Computed values

Crystal & Space group & System & Functional & Remark & Result & measured \\
\hline
BiCe20O42 & P-3 & - & r²SCAN & - & volume 13 Å³ per atom & - \\
SiAsSe & Pnna & - & HSE06+D3 & - & formation energy -0.3 eV per atom & - \\
MgF2 & P2/m & - & r2SCAN+rVV10 & - & formation energy -3.8 eV per atom & MgF2 (P42/mnm): formation enthalpy = -1123.4 kJ/mol (298 K) \\
Ga2Ni5N & Imm2 & without spin polarization & r²SCAN & - & formation energy -0.2 eV per atom & - \\
alpha-manganese sulfate & - & - & r2SCAN+U & - & density 3.44 g/cm³; energy above competing phases -130 meV/atom & density = 3.46 g/cm³ (α, X-ray density, from lattice constants) \\
PbSrSi5N8 & Pmn21 & - & HSE & - & formation energy -1.1 eV per atom & - \\
ThNa2N2 & P-3m1 & - & r2SCAN+rVV10 & - & density 6.51 g/cm³; energy above competing phases 50 meV/atom; cohesive energy 4.54 eV/atom & - \\
Pb15NiS32 & C2 & - & HSE & - & density 6.10 g/cm³ & - \\
silica (SiO2) & P3121 & - & r2SCAN+rVV10 & - & volume 12 Å³ per atom & volume = 12.54 Å³/atom (diffraction) \\
ZnMgSe2 & Pmn21 & - & HSE & - & theoretical band gap 3.0 eV & - \\
TiSmGe & P4/nmm & elements: metals & r²SCAN & - & energy of the cheapest swap of two unlike atoms 2.09 eV & - \\
Co3LiO6 & C2/m & - & r²SCAN & - & density 4.77 g/cm³; energy above competing phases 51 meV/atom; cohesive energy 4.63 eV/atom & - \\
bismuth niobate (BiNbO4) & Pnna & - & r²SCAN & - & volume 14 Å³ per atom & volume = 13.83 Å³/atom (diffraction) \\
ZrSc2YbS6 & C2/m & - & r2SCAN+rVV10 & - & volume 22 Å³ per atom & - \\
Al12Zr2HfC12 & P-31m & - & the study of doping limits (r2SCAN, against HSE06's band edges) & - & p-type doping limit above the valence-band top 0.17 eV; n-type doping limit below the conduction-band bottom -1.41 eV & - \\
AlZnAgTe3 & Cm & - & HSE & - & theoretical least direct gap 1.61 eV; theoretical band gap with spin-orbit coupling 1.47 eV & - \\
Sc3Ti3C5 & Cm & - & r²SCAN & the magnetic order is undecided & largest atomic moment 0.06 μB; magnetisation 0.08 T; size of the spin polarisation at Fermi level 71 % & - \\
LiTiV2F15 & R3c & - & r2SCAN+U+rVV10 & - & formation energy -3.0 eV per atom & - \\
Re2NiZn2TeO14 & P-31c & - & r2SCAN+rVV10 & - & magnetic moment 0.0 μB per atom & - \\
Ga2SrBa3Sb2O12 & Pn-3m & - & r2SCAN for the defects, against the other code's G0W0 band edges & - & p-type doping limit above G0W0's valence-band top 2.12 eV & - \\
Rb2GeBr4 & Pnma & - & r²SCAN & - & magnetic moment 0.0 μB per atom & - \\
In2HgSe3S & R-3m & without spin polarization & r2SCAN+rVV10 & - & theoretical band gap 0.2 eV & - \\
Ga3ZnHf2 & Cmmm & - & r²SCAN & - & bulk modulus 116 GPa & - \\
SbB3O6 & P212121 & - & r2SCAN+rVV10 & - & volume 12 Å³ per atom & - \\